Computed values

We ran HSE06 on an AgZnPS4(100) slab (#82) (8.5 Å thick layer) and found that its calculated VBM–CBM gap is 3.6 eV. As measured, bulk AgZnPS4 (Pna21) has an optical gap of 2.76 eV (at an unstated temperature).
We ran PBEsol on the (100) surface of RbGdTe4 (P4/nbm) (13.5 Å film) and found that its calculated VBM–CBM gap is 0.6 eV.